DFT results

sphalerite-type cadmium selenide
functional: optB88-vdW
incompressibility: 47 GPa
experimental value: CdSe (P63mc): bulk modulus = 53 GPa

trigonal lead germanate (space group P3)
functional: HSEsol
incompressibility: 37 GPa
experimental value: bulk modulus = 39.51 GPa (trigonal, single crystal, 298 K, Hill average of single-crystal constants, adiabatic, ultrasonic pulse)

fcc rhodium metal
functional: vdW-DF3-opt2
incompressibility: 277 GPa
experimental value: bulk modulus = 270.4 GPa (measurement temperature between 1 and 300 K)

C15 HfV2 (space group Fd-3m)
functional: revPBE+D3
incompressibility: 158 GPa
experimental value: bulk modulus = 117 GPa (sound velocity)

perovskite KTO
functional: HSE06+D3
incompressibility: 222 GPa
experimental value: bulk modulus = 230 GPa

CaCu5-type lanthanum pentanickel
functional: rev-vdW-DF2
incompressibility: 144 GPa
experimental value: bulk modulus = 137.4 GPa (ultrasound)

bertrandite Be4Si2O7(OH)2
functional: HSEsol
incompressibility: 73 GPa
experimental value: bulk modulus = 70 GPa (bertrandite, single crystal, isothermal, static compression)

trippkeite copper(II) metaarsenite
functional: HSEsol
incompressibility: 34 GPa

wolframite-type magnesium tungsten oxide, geometry optimized with r2SCAN
functional: RPA
incompressibility: 151 GPa
experimental value: bulk modulus = 160 GPa (wolframite, powder, high-pressure x-ray diffraction)

hexagonal Ba1 O11 V6 (space group P63/mmc)
functional: r2SCAN
incompressibility: 202 GPa

tetragonal dysprosium vanadate (space group I41/amd)
functional: BEEF-vdW
incompressibility: 124 GPa
experimental value: bulk modulus = 140 GPa (from the elastic constants)

diamond cubic silicon (space group Fd-3m)
functional: PBE0
incompressibility: 99 GPa
experimental value: bulk modulus = 98 GPa (isothermal)